First-principles data

Compound; Symmetry; System; Functional; Theoretical band gap [eV]; expt.
NaNCSe; #160; -; r²SCAN; 3.57; -
Al₂InP₂As; #119; constrained to the InAl₂P₂Sb lattice; LDA; 1.23; -
copper; -; -0.8% (001) biaxial strain; PBE; 0.00; unstrained Cu (Fm-3m): band gap = 0 eV (a metal, no gap)
GaBP₂; #156; +3% (0001) biaxial strain; PBE; 0.61; -
ordered AgAl₀.₅Ga₀.₅Te₂; #82; -; PBE+D3; 0.76; -
CaCN2; R-3m; -; PBE; 3.69; -
NiAs-type CuSn; #194; at 4 gigapascals; r²SCAN; 0.00; -
B1 barium telluride; -; +1.5% uniaxial deformation along [001]; PBEsol; 1.47; -